When TiSi3C4 [P-4m2, tetragonal] (+2% biaxial strain in the (001) plane, other dimensions held) is calculated with PBE, the me* is 0.39 m_e.
When zinc-blende CdSe [F-43m] (-0.5% biaxial strain in the (001) plane) is calculated with GLLB-SC, the me* is 0.10 m_e. Experiment gives CdSe (F-43m) an electron mass of 0.119 m_e (film, doped, 10.5 nm, 4.2 K, cyclotron resonance).
We ran PBE on YGaN2 [P3m1, trigonal] and found that its me* is 0.15 m_e.
When antifluorite sodium oxide (-2% uniaxial strain along [001]) is calculated with PBEsol, the me* is 0.32 m_e.